First-principles data

Ba₂OTe in P4/nmm; r²SCAN+rVV10; volume 32 Å³/atom; vs lab value: volume = 31.49 Å³/atom (200 K, diffraction)